- BiIn in P4/nmm: MS2 computed band gap 0.0 eV
- fcc Pd(111), 15.7 Å thick film: PBEsol WF 5.4 eV [measured: work function 5.67 eV ((111) face, from a review of measurements)]
- LuO3Y in P63/mmc: HSE06@PBE computed direct band gap 5.093 eV
- As2Hf3 in C2/m: PBEsol enthalpy of formation -0.9 eV atom⁻¹